Crystal & Symmetry & System & Functional & Remark & Result & lab value \\
\hline
AuTiZr & I4mm, No. 107 & - & PBEsol & - & bulk modulus K 139 GPa & - \\
Ir3Sn2Pb & R32 & - & HSE06 & - & mean density of states in a window of roughly ±0.4 eV centred on E$_{F}$ 0.330 states/eV per atom & - \\
Sn$_{4}$ZrY & F$\bar{4}$3m, No. 216 & - & AM05 & - & mean density of states in a window of roughly ±0.2 eV centred on E$_{F}$ 1.065 states/eV per atom & - \\
Cu$_{2}$LaGe$_{2}$ & I4/mmm, No. 139 & - & SevenNet-0 (machine-learned potential) & - & average volume per atom 18.4 Å^3/atom & - \\
PbHgSTe & Cm & - & r2SCAN & - & ΔH$_{f}$ -0.33 eV per atom & - \\
Sr2SnS4 & Ama2 & - & BEEF-vdW & - & average volume per atom 28.3 Å^3/atom & volume 26.61 Å³/atom (diffraction) \\
K$_{3}$BP$_{2}$ & C2/c, No. 15 & - & r2SCAN & - & lattice constant a 9.336 Å; b lattice parameter 8.864 Å; length of lattice vector c 9.019 Å; density 1.815 g cm⁻³; mean NN distance 2.449 Å; conventional unit-cell parameter β 111.3 ° & a = 9.362, b = 8.894, c = 9.013 Å (on the paper's own axes); K3BP2 (monoclinic): density 1.802 g/cm³ (single crystal, X-ray density) \\
AuLaAs & P6$_{3}$/mmc, No. 194 & - & PET-MAD-S 1.6 (machine-learned potential) & - & bulk modulus K 70 GPa & - \\
kesterite ZnAg$_{2}$SiS$_{4}$ & - & -0.8% [110] uniaxial strain & PET-OMat-S (machine-learned potential) & - & elastic strain energy 0.304 meV/atom; uniaxial stress (+ tensile, − compressive) -0.555 GPa & - \\
RhIrW$_{2}$ & P4/mmm, No. 123 & - & LDA & without LO-TO splitting & maximum zone-center phonon frequency (no LO-TO splitting) 194 1/cm & - \\
MnCo3 & Pm-3m & - & HSE06 & - & net magnetization 2.40 μ_B/atom & Co0.75Mn0.25 (alloy, Fm-3m): saturation moment per atom 0.5 μB (magnetisation) \\
SnBa$_{4}$P & P4/mmm, No. 123 & - & HSE12+SOC & - & mean density of states in a window of roughly ±0.2 eV centred on E$_{F}$ 0.463 states/eV per atom & - \\
Zn$_{4}$SSe$_{3}$ & P3m1, No. 156 & - & HSE06 & - & softest optical mode frequency at q = 0 (negative if unstable) 44.96 1/cm & - \\
Al$_{5}$PtWTi & Pmm2, No. 25 & - & PBEsol & without LO-TO splitting & maximum zone-center phonon frequency (no LO-TO splitting) 387 1/cm & - \\
Cd$_{2}$BeSe$_{3}$ & P3m1, No. 156 & - & HSE06 & - & computed minimum direct band gap 1.879 eV & - \\
NiCoYB$_{2}$ & I$\bar{4}$m2, No. 119 & - & r2SCAN & - & average volume per atom 11.7 Å^3/atom & - \\
AlInCu$_{2}$S$_{4}$ & I$\bar{4}$2m, No. 121 & - & HSE06 & - & ΔH$_{f}$ -0.81 eV per atom & - \\
ordered PtS₀.₅Se₀.₅Te & R3m & - & rVV10 & - & average volume per atom 23.7 Å^3/atom & - \\
tantalum hemicarbide & Fd$\bar{3}$m, No. 227 & - & LDA & doubtful: it includes the strain energy of another functional's geometry & ΔH$_{f}$ -0.48 eV per atom & Ta2C (P-3m1): formation enthalpy -51 kcal/mol (298 K) \\
Ru$_{2}$ZrSc & Fm$\bar{3}$m, No. 225 & - & LDA & - & ΔH$_{f}$ -0.65 eV per atom & - \\
RuAgBi2O6 & R3 & - & PBEsol & - & softest optical mode frequency at q = 0 (negative if unstable) 33.16 1/cm & - \\
AuKICl & Cm, No. 8 & - & PBEsol & - & average electronic part of the relative permittivity 2.687; zero-frequency electronic refractive index (directional average) 1.639 & - \\
iron tetrafluoride & Cmmm, No. 65 & - & SCAN+rVV10 & not the ground state & net magnetization 0.00 μ_B/atom & - \\
LaBa$_{3}$ & Fm$\bar{3}$m, No. 225 & - & PBEsol & - & bulk modulus K 13 GPa & - \\
Bi2Te2O7 & C2/m & +1% uniaxial strain along [100] & r2SCAN & - & elastic strain energy 0.522 meV/atom; uniaxial stress (+ tensile, − compressive) 1.007 GPa & - \\
NbIrPb & F-43m & on the lattice of NbIrSn & TASK & - & computed minimum direct band gap 1.710 eV & - \\
WMoKCs$_{3}$O$_{8}$ & P3m1, No. 156 & - & AM05 & - & computed minimum direct band gap 4.580 eV & - \\
Ga6N2SbAs3 & P1 & - & PBEsol & - & ΔH$_{f}$ -0.17 eV per atom & - \\
Ga$_{3}$Mg$_{6}$Si$_{2}$Ge & C2, No. 5 & - & HSE06 & - & mean density of states in a window of roughly ±0.4 eV centred on E$_{F}$ 0.169 states/eV per atom; mixing enthalpy with respect to Amm2 Mg$_{2}$GaSi and Amm2 Mg$_{2}$GaGe 0.259 meV/atom & - \\
W$_{3}$Ti$_{2}$S$_{4}$Se$_{6}$ & P3m1, No. 156 & - & r2SCAN+rVV10 & - & softest optical mode frequency at q = 0 (negative if unstable) 13.48 1/cm & - \\
Ga$_{2}$AuLa$_{3}$ & P4/mmm, No. 123 & - & PET-OMat-S (machine-learned potential) & - & G$_{VRH}$ 21.91 GPa; VRH Young's modulus 57.90 GPa; C11 75.16 GPa; C12 39.13 GPa; C13 46.30 GPa; C33 71.40 GPa & - \\
Ga$_{4}$AlAs$_{5}$ & R3m, No. 160 & - & PET-OMat-S (machine-learned potential) & - & G$_{VRH}$ 38.98 GPa; VRH Young's modulus 96.32 GPa; Voigt-Reuss-Hill Poisson ratio ν$_{VRH}$ 0.235; Vickers hardness (empirical model) 5.886 GPa; longitudinal sound speed in the polycrystalline material 4.868 km/s; S-wave velocity of the polycrystalline material 2.863 km/s & - \\